DFT results

When FeB (space group Pnma) is calculated with DFT (PBE), the magnetization M is 0.56 Bohr magnetons per atom. In the lab, it shows a saturation moment per atom of 0.56 μB (extrapolated to 0 K).

When AgRu (space group Cmmm, #65) is calculated with LAK, the magnetization M is 0.75 Bohr magnetons per atom.

We ran DFT (PBEsol) on Al4CuMgO8 (space group F-43m, #216) (+2% [001] uniaxial strain, lateral dimensions fixed) and found that its magnetization M is 0.07 Bohr magnetons per atom.

When CrBa2SbO6 (space group Fm-3m, #225) is calculated with DFT (r2SCAN), the magnetization M is 0.00 Bohr magnetons per atom.

We ran PBE+D3(BJ) on VPtSe2Te2 (space group P2/m) and found that its magnetization M is 0.25 Bohr magnetons per atom.

When PrLaCl6 (space group P-6, #174) (ε_biax = +0.8% in the (0001) plane) is calculated with DFT (PBEsol), the magnetization M is 0.25 Bohr magnetons per atom.

When Fe (space group Fm-3m) is calculated with DFT (LDA) (remark: doubtful), the magnetization M is 0.02 Bohr magnetons per atom. When Fe (Im-3m) is measured, the saturation moment per atom is 2.22 μB (from saturation magnetisation).

We ran hybrid DFT (HSE06) on rutile-type CrO2 and found that its magnetization M is 0.67 Bohr magnetons per atom. As measured, it has a saturation moment per atom of 0.667 μB (0 K).

When CuCo (space group P-6m2, #187) is calculated with DFT (LDA), the magnetization M is 0.79 Bohr magnetons per atom.

When Ni3Co3Fe2 (space group P-4m2, #115) (ε_biax = +2.25% in the (001) plane) is calculated with DFT (r2SCAN), the magnetization M is 1.61 Bohr magnetons per atom.

When CuNiCl4 (space group Cmmm) is calculated with revPBE, the magnetization M is 0.17 Bohr magnetons per atom.

We ran PW91 on a 2D sheet of VS2 (under an in-plane biaxial strain of +2.4%) (remark: doubtful) and found that its magnetization M is 0.18 Bohr magnetons per atom.

When IrVZrSi2 (space group I-4m2, #119) (same cell size and shape as ZrVCoSi2) is calculated with DFT (PBEsol), the magnetization M is 0.21 Bohr magnetons per atom.

We ran DFT (PBE) on V3Ni3Sb4 (space group I-4) and found that its magnetization M is 0.29 Bohr magnetons per atom.

We ran DFT (PBEsol) on Sn6Mn6Lu (space group P6/mmm, #191) (same cell size and shape as LuRe6Sn6) and found that its magnetization M is 1.04 Bohr magnetons per atom.

We ran AM05 on ordered Hf0.5Ti0.5VO4 (space group P2, #3) and found that its magnetization M is 0.17 Bohr magnetons per atom.

We ran rSCAN on TaFeBa2O6 (space group P4/mmm, #123) (remark: not the ground state) and found that its magnetization M is 0.48 Bohr magnetons per atom.

When AlMnY (space group P4/nmm, #129) (same cell size and shape as YMnSi) is calculated with PW91, the magnetization M is 0.68 Bohr magnetons per atom.

When VTi3S5Se3 (space group P3m1, #156) is calculated with DFT (PBE), the magnetization M is 0.07 Bohr magnetons per atom.

When PdCo2 (space group I4/mcm, #140) (same cell size and shape as Co2Cu) is calculated with DFT (LDA), the magnetization M is 1.20 Bohr magnetons per atom.

We ran DFT (PBE) on PdCo4Mn5 (space group P4/mmm, #123) and found that its magnetization M is 2.09 Bohr magnetons per atom.

When NiCu2Se3 (space group P-6m2, #187) is calculated with DFT (PBE), the magnetization M is 0.10 Bohr magnetons per atom.

When MnSr2Si2O8 (space group P4bm, #100) is calculated with DFT (r2SCAN), the magnetization M is 0.23 Bohr magnetons per atom.

When VHfSe4 (space group Cmmm, #65) is calculated with DFT (LDA), the magnetization M is 0.17 Bohr magnetons per atom.

We ran DFT (PBE) on AgCo (space group Cmmm, #65) and found that its magnetization M is 0.88 Bohr magnetons per atom.

We ran DFT (r2SCAN) on VMnO3 (space group R-3, #148) (at p = 3 GPa) and found that its magnetization M is 0.80 Bohr magnetons per atom.

We ran DFT (r2SCAN) on Fe3PdPtNi (space group P3m1) and found that its magnetization M is 1.71 Bohr magnetons per atom.

We ran MS2 on CoAu2InSn (space group P3m1) and found that its magnetization M is 0.42 Bohr magnetons per atom.

When Pt3Co3Mn2 (space group Pmm2, #25) is calculated with DFT (PBEsol), the magnetization M is 1.32 Bohr magnetons per atom.

When C1b MnPtSb is calculated with DFT (LDA), the magnetization M is 1.33 Bohr magnetons per atom. As measured, it has a saturation moment per atom of 1.38 μB.

When CrTiPb2O6 (space group P4/mmm, #123) is calculated with DFT (PBEsol), the magnetization M is 0.20 Bohr magnetons per atom.

When NiAu2Fe (space group P4/mmm, #123) is calculated with DFT (PBEsol) (remark: not the ground state), the magnetization M is 0.95 Bohr magnetons per atom.